Crystal, Symmetry, Method, Remark, Result, experimental value
FeAlW2O8, "P-1, No. 2", HSE06, -, calculated least direct gap 1.20 eV, -
ordered NaBr0.25Cl0.75O3, "R3, No. 146", r2SCAN, -, calculated least direct gap 5.57 eV, -
ordered LiBa0.5Sr0.5H3, "Fm-3m, No. 225", HSE06, -, calculated least direct gap 3.06 eV; calculated band gap with spin-orbit coupling 3.06 eV, -
ScHTe, "P-6m2, No. 187", HSE06, -, calculated least direct gap 1.19 eV; calculated band gap with spin-orbit coupling 1.09 eV; calculated least direct gap with spin-orbit coupling 1.11 eV, -
C12H16ClN, P21, r2SCAN+rVV10, -, calculated least direct gap 4.78 eV, -
Sr3AgSbO6, "R-3c, No. 167", HSE06, -, calculated least direct gap 3.79 eV; calculated band gap with spin-orbit coupling 3.47 eV; calculated least direct gap with spin-orbit coupling 3.74 eV, -
Tl2DyBiS4, "P2/m, No. 10", HSE06, 4f levels left out, calculated least direct gap 1.74 eV, -
CrP4O12, "C2/c, No. 15", HSE06, -, calculated least direct gap 0.74 eV, -
MgWO4, C2/c, HSE06, -, calculated least direct gap 5.27 eV; calculated band gap with spin-orbit coupling 5.14 eV; calculated least direct gap with spin-orbit coupling 5.26 eV, "MgWO4 (P2/c): optical gap 4.17 eV (at an unstated temperature, by ultraviolet–visible spectroscopy, on a sample made by solid-state reaction); MgWO4 (wolframite, monoclinic, P2/c): band gap 4.06 eV"
PrTm3S6, "P21/m, No. 11", HSE06, 4f levels left out, calculated least direct gap 1.77 eV, -
RaCdOTe, "P63mc, No. 186", HSE06, -, calculated least direct gap 2.39 eV; calculated band gap with spin-orbit coupling 2.11 eV; calculated least direct gap with spin-orbit coupling 2.11 eV, -
PaUTi2O8, "P1, No. 1", HSE06, -, calculated least direct gap 1.62 eV, -